DFT results

r²SCAN run on GaY2P (Cmcm, orthorhombic), neutral vacancy on the Ga sublattice (VGa) finished: change in total supercell magnetisation on introducing a vacancy = 0.00 μ_B
r²SCAN run on Ga7Sn8OsF40 (P-1) (remark: the magnetic order is undecided) finished: magnetization M = 0.02 μ_B/atom
HSE run on La2Ta2TeO24P4S (P1, triclinic) finished: theoretical minimum direct band gap = 4.07 eV, theoretical fundamental gap including spin–orbit effects = 4.05 eV, mass density = 3.94 g/cm³, formation energy with respect to competing phases = 96 meV/atom
r²SCAN run on ordered Hf0.5Zr0.5O2 (P21/c, monoclinic) finished: STH level depth = 1.62 eV, energy gain upon hole self-trapping = 0.38 eV, depth of the self-trapped hole level on O = 1.62 eV
r²SCAN run on Ti6C2O (P42/mnm) finished: magnetization M = 0.00 μ_B/atom
r²SCAN run on Mo5W7 (Cmmm, orthorhombic) finished: compression modulus = 300 GPa
r²SCAN run on alumotantite (TaAlO4) finished: self-trapping energy EST for electrons = 0.25 eV, energy of the self-trapped electron level below the conduction band edge = 0.91 eV
HSE run on monazite-type YPO4 finished: mean atomic volume = 11.4 Å³ per atom; vs experiment: YPO4 (I41/amd): volume 11.94 Å³/atom (diffraction)
G0W0 with the Bethe-Salpeter equation (from r2SCAN) run on BeO (F-43m) (remark: estimated for the indirect exciton, with the direct one at 10.50 eV) finished: theoretical G0W0+BSE optical gap = 9.55 eV; vs experiment: BeO (P63mc): band gap 10.6 eV
DD-r2SCANH with spin-orbit coupling run on RuO4 (P-43n) finished: offset of the lowest direct gap above the band gap computed with DD-r²SCANH = 0.00 eV
r2SCAN+rVV10, against HSE06's band edges run on Sc2GeTe4 (C2/m, monoclinic), Sn-for-Sc substitution (SnSc) finished: donor ionization energy = 0.57 eV, EA − EV = 0.29 eV, depth ΔE of the deepest defect level from the closer of Ec and Ev = 0.29 eV
r²SCAN run on TaSb3O7 (130) surface (C2221, orthorhombic) (remark: perhaps lowered by a distortion) finished: surface energy per unit area = 0.07 J/m²